Simulation summary

ordered TaW0.5Mo0.5N2 (No. 156) by GGA-PBEsol (remark: without LO-TO splitting) → top optical phonon 619 cm⁻¹
KFrCl2 (No. 166) by r²SCAN (remark: without LO-TO splitting) → top optical phonon 145 cm⁻¹
Lu2CrO6 (I-42m), +1.5% shear strain between [110] and [001] by r²SCAN (remark: without LO-TO splitting) → top optical phonon 981 cm⁻¹
AuBa2 (No. 164) by r²SCAN (remark: without LO-TO splitting) → top optical phonon 85 cm⁻¹
AuRbF6 (No. 148) by GGA-PBEsol (remark: without LO-TO splitting) → top optical phonon 614 cm⁻¹
Th2NSbO (No. 156) by GGA-PBEsol (remark: without LO-TO splitting) → top optical phonon 479 cm⁻¹
PtMo3GeSi3 (No. 99) by PET-MAD-S 1.6 (machine-learned potential) (remark: without LO-TO splitting) → top optical phonon 334 cm⁻¹
MnS2 (manganese disulfide) (No. 166) by rVV10 (remark: without LO-TO splitting) → top optical phonon 341 cm⁻¹ [measured: MnS2 (pyrite, Pa-3): highest zone-centre phonon = 480 cm⁻¹ (powder, Raman scattering in diamond anvil cell)]
AlTiIrNb (No. 216), on the lattice of NbIrCuAl by PET-OMat-S (machine-learned potential) (remark: without LO-TO splitting) → top optical phonon 334 cm⁻¹
ZnAgAu2 (No. 123) by PET-MAD-S 1.6 (machine-learned potential) (remark: without LO-TO splitting) → top optical phonon 166 cm⁻¹
HgTe (F-43m), -1% uniaxial strain along [111] by GGA-PBEsol (remark: without LO-TO splitting) → top optical phonon 110 cm⁻¹ [measured: HgTe (zinc blende, F-43m): highest zone-centre phonon = 116 cm⁻¹ (film, 1.5 K, resonant Raman scattering)]
CoV2 (No. 140), on the lattice of Ta2Co by HSE (remark: without LO-TO splitting) → top optical phonon 254 cm⁻¹
PdY (No. 63), -1.2% uniaxial strain along [010] by r²SCAN (remark: without LO-TO splitting) → top optical phonon 174 cm⁻¹
AgPtCu (P4/nmm) by MACE-MPA-0 (machine-learned potential) (remark: without LO-TO splitting) → top optical phonon 217 cm⁻¹
CuFrS (No. 63) by GGA-PBEsol (remark: without LO-TO splitting) → top optical phonon 429 cm⁻¹
SnPb4STe4 (No. 166), +2% biaxial strain in the (10-10) plane, other dimensions held by HSE (remark: without LO-TO splitting) → top optical phonon 179 cm⁻¹
L12 trinickel aluminide, +1.6% biaxial strain in the (001) plane by GGA-PBEsol (remark: without LO-TO splitting) → top optical phonon 341 cm⁻¹
TiInF5 (No. 44) by r²SCAN (remark: without LO-TO splitting) → top optical phonon 599 cm⁻¹
SnHfTe4 (No. 12) by r2SCAN+D3(BJ) (remark: without LO-TO splitting) → top optical phonon 175 cm⁻¹
In6NP4As (No. 146) by GFN1-xTB (tight binding) (remark: without LO-TO splitting) → top optical phonon 380 cm⁻¹
ZrWIr6 (P4/mmm) by PET-OMat-S (machine-learned potential) (remark: without LO-TO splitting) → top optical phonon 216 cm⁻¹
SnSTe (No. 166), on the lattice of TiSTe by r2SCAN+D3(BJ) (remark: without LO-TO splitting) → top optical phonon 351 cm⁻¹
NiRhHg3Mg (No. 12) by HSE (remark: without LO-TO splitting) → top optical phonon 291 cm⁻¹
Zn2SrO3 (No. 71) by GGA-PBEsol (remark: without LO-TO splitting) → top optical phonon 584 cm⁻¹